- Sr4V3O10 (C2/m, no. 12): PBE+U maximum atom-resolved spin moment 0.990 μB
- CoAl (C2/m, no. 12), (010) biaxial strain, ε = +1%: PBE distance from cobalt to the furthest atom in its first coordination sphere 3.062 Å, perpendicular strain ε⊥ along the (010) normal -0.730 %
- ordered Hf0.5Ti0.5O2 (C2/m, no. 12): PBE enthalpy of formation -3.2 eV/atom; vs expt.: Hf0.5Ti0.5O2 (orthorhombic alpha-PbO2 type, disordered, Pbcn): formation enthalpy = -3.513 eV/atom (powder, 298 K, oxide-melt solution calorimetry with tabulated oxide enthalpies)
- PdPTe (Cm, no. 8), [100] axis strained uniaxially by +1%: LDA V/N 19 A^3/atom
- EuNi2Cu3Cd (Pnma, no. 62): PBE+U magnetic moment 0.0 Bohr magnetons per atom
- MnFe3 (C2/m, no. 12), (001) biaxial strain, ε = +1%: MEAM (force field) energy relative to the unstrained structure 1.125 meV atom⁻¹, ⟨σ∥⟩ (tension positive) 1.454 GPa
- Cd (Fm-3m): r2SCAN density of states N(E) averaged over approximately EF ± 0.2 eV 0.366 states/eV per atom
- TiGeC2 (P63mc): TASK calculated band-gap energy 1.8 eV